Calculations on chalcopyrite AgAlTe₂ (+0.8% biaxial strain in the (001) plane) with PBE (remark: doubtful) yield a static dielectric constant of 11.
Calculations on Al₃PAs₂ (I4̄m2) with LDA yield a static dielectric constant of 11.
Calculations on rock-salt AlN (+1% biaxial strain in the (111) plane) with PBEsol yield a static dielectric constant of 19. In experiments on unstrained AlN (P63mc), the static permittivity is 9.
With LDA, we obtain for rhombohedral KNbO3 (R3m) a static dielectric constant of 73. In experiments on KNbO3 (Amm2), the static permittivity is 1000 (single crystal, component paired with r42).
With PBE, we obtain for fluorite-type SiO2 (Fm-3m) a static dielectric constant of 43. Experiment gives SiO2 (phase not stated) a static permittivity of 4 (298 K).
Calculations on cubic perovskite RbZnF₃ (Pm3̄m) with PBEsol yield a static dielectric constant of 8.
With PBEsol, we obtain for Sr2ZrTiO6 (I4/m) (+0.5% uniaxial strain along [001]) a static dielectric constant of 78.
Calculations on the magnesium cadmium zinc oxide Mg₂CdZnO₄ (P3m1) with PBE+U (remark: doubtful) yield a static dielectric constant of 8.
With PBE, we obtain for Li2SnTeO6 (R3) a static dielectric constant of 15.
With PBEsol, we obtain for bromellite (BeO) (+1% biaxial strain in the (0001) plane, other dimensions held) a static dielectric constant of 7. As measured, unstrained BeO (P63mc) has a static permittivity of 7.35 (293 K, dielectric measurement at 2 MHz).
With PBEsol, we obtain for GeSi₅N₈ (I4̄) a static dielectric constant of 10.
Calculations on BC₂N (P222₁) (-0.8% biaxial strain in the (010) plane) with PBE yield a static dielectric constant of 7.
Calculations on wurtzite CdS (+2% biaxial strain in the (0001) plane) with PBEsol (remark: doubtful) yield a static dielectric constant of 10. When unstrained CdS (P63mc) is measured, the static permittivity is 9.4 (low frequency).
Calculations on the yttrium scandium indium nitride YSc₂In₂N₅ (Immm) (-0.8% biaxial strain in the (001) plane) with PBE (remark: doubtful) yield a static dielectric constant of 56.
Calculations on MgZnO2 (P3m1) (+3.6% biaxial strain in the (0001) plane) with PBE yield a static dielectric constant of 9.
With PBEsol, we obtain for the silver tantalum oxide AgTaO₃ (Pm3̄m) a static dielectric constant of 621. In the lab, AgTaO3 (R3c) shows a static permittivity of 150 (powder, dielectric measurement at 1 MHz).
With PBE, we obtain for the scandium indium nitride Sc₂InN₃ (P3̄m1) (at 3 GPa) a static dielectric constant of 46.
Calculations on w-BN (P63mc) (+1.6% biaxial strain in the (10-10) plane) with r2SCAN+D3(BJ)-ATM yield a static dielectric constant of 7. As measured, unstrained BN (phase not stated) has a static permittivity of 4.1 (298 K).
Calculations on SnSiC₂ (P6₃mc) (-1% uniaxial strain along [0001]) with PBE yield a static dielectric constant of 12.
With PBE, we obtain for α-LiAlO₂ a static dielectric constant of 13.
With PBE, we obtain for the indium scandium nitride InScN₂ (R3m) (remark: doubtful) a static dielectric constant of 14.
With r²SCAN, we obtain for Na4HgAs2 (R-3m) (on the lattice of Na4HgP2) a static dielectric constant of 9.
Calculations on Sr4As2O (I4/mmm) (+3% uniaxial strain along [110], other dimensions held) with PBEsol (remark: doubtful) yield a static dielectric constant of 55.
With PBE+D3, we obtain for the lithium hydride LiH (Fm3̄m) a static dielectric constant of 13. In experiments on it, the static permittivity is 12.9 (table mostly at 300 K).